Computed values

Mo in Im-3m, -1.6% biaxial strain in the (110) plane by vdW-DF-cx -> electronic DOS in a window of about ±0.2 eV centered on the Fermi energy 0.635 states/eV per atom, mean carrier speed at the Fermi energy 8.035 10⁵ m/s, Drude plasma energy ħω_p averaged over directions 8.990 eV, product of resistivity and electron mean free path, averaged over directions 5.729 10⁻¹⁶ Ω m², E(ε) − E(0) 13.19 meV per atom, ⟨σ_∥⟩ (tension positive) -8.299 GPa [lab value: Mo (Im-3m): product of resistivity and mean free path 6.2 10⁻¹⁶ Ω m² (film, 295 K, by Fuchs' model, Fuchs-Sondheimer fit of resistivity against thickness); unstrained Mo (Im-3m): plasma energy 7.2 eV (295 K, Drude fit)]
titanium phosphide in Fm-3m, #225, in the unit cell of AlP by r²SCAN -> electronic DOS in a window of about ±0.2 eV centered on the Fermi energy 0.683 states/eV per atom, mean carrier speed at the Fermi energy 5.104 10⁵ m/s
V2CuRuNi2Ga2 in C222, #21 by LDA+SOC -> electronic DOS in a window of about ±0.2 eV centered on the Fermi energy 0.872 states/eV per atom
MnCo2Ge in Fm-3m, #225, uniaxial strain ∥ [111]: -0.8% by r²SCAN -> electronic DOS in a window of about ±0.2 eV centered on the Fermi energy 0.319 states/eV per atom, mean carrier speed at the Fermi energy 5.381 10⁵ m/s, electron spin polarization in an energy window around E_F 79.46 %, largest local magnetic moment (spin contribution) 3.236 μ_B, E(ε) − E(0) 0.827 meV per atom, longitudinal stress in uniaxial tension (+) or compression (−) -2.941 GPa [lab value: unstrained MnCo2Ge (Fm-3m): ordered moment 3.25 μB (for Mn, XMCD)]
TaVSi4 in Cm, #8 by rev-vdW-DF2 -> electronic DOS in a window of about ±0.2 eV centered on the Fermi energy 0.587 states/eV per atom
indium arsenide in P4/nmm, #129 by vdW-DF-cx (remark: doubtful) -> electronic DOS in a window of about ±0.2 eV centered on the Fermi energy 0.205 states/eV per atom
Sc2NiAg in P4/mmm by SOGGA -> electronic DOS in a window of about ±0.2 eV centered on the Fermi energy 0.766 states/eV per atom, mean carrier speed at the Fermi energy 4.478 10⁵ m/s
ScZrPd4Ga2 in P-6m2 by LDA -> electronic DOS in a window of about ±0.2 eV centered on the Fermi energy 0.642 states/eV per atom
TiCu3 in Pm-3m, #221 by r²SCAN -> electronic DOS in a window of about ±0.2 eV centered on the Fermi energy 1.199 states/eV per atom, mean carrier speed at the Fermi energy 2.742 10⁵ m/s, electron spin polarization in an energy window around E_F 41.90 %, largest local magnetic moment (spin contribution) 0.967 μ_B, Drude plasma energy ħω_p averaged over directions 5.220 eV, product of resistivity and electron mean free path, averaged over directions 6.959 10⁻¹⁶ Ω m²
TiAl in Pnma by PBEsol -> electronic DOS in a window of about ±0.2 eV centered on the Fermi energy 0.622 states/eV per atom, shear modulus (VRH average) 70.68 GPa, Young's modulus E in the Hill approximation 177.5 GPa, ΔE (vs. P4/mmm phase) 23.80 meV per atom, Poisson's ratio ν_H in the Hill approximation 0.256, polycrystalline P-wave velocity 7.403 km/s [lab value: TiAl (P4/mmm): shear modulus 66 GPa, Young's modulus 176 GPa (polycrystal, 298 K, stoichiometric binary); TiAl (γ, P4/mmm): Poisson's ratio 0.238]
platinum in P63/mmc, #194 by PBEsol -> electronic DOS in a window of about ±0.2 eV centered on the Fermi energy 1.754 states/eV per atom, mean carrier speed at the Fermi energy 3.363 10⁵ m/s, shear modulus (VRH average) 65.15 GPa, Young's modulus E in the Hill approximation 181.7 GPa, energy relative to the face-centred cubic (fcc) structure 30.21 meV per atom, Poisson's ratio ν_H in the Hill approximation 0.395 [lab value: Pt (Fm-3m): Young's modulus 169 GPa (polycrystal, 293 K, annealed at 700 C, dynamic); Pt (fcc, Fm-3m): shear modulus 61 GPa (commercial purity), Poisson's ratio 0.38]
1T-tantalum diselenide, uniaxial strain ∥ [1-100]: +2% by r2SCAN+D3(BJ) -> electronic DOS in a window of about ±0.2 eV centered on the Fermi energy 0.541 states/eV per atom, mean carrier speed at the Fermi energy 5.082 10⁵ m/s, E(ε) − E(0) 3.611 meV per atom, longitudinal stress in uniaxial tension (+) or compression (−) 2.474 GPa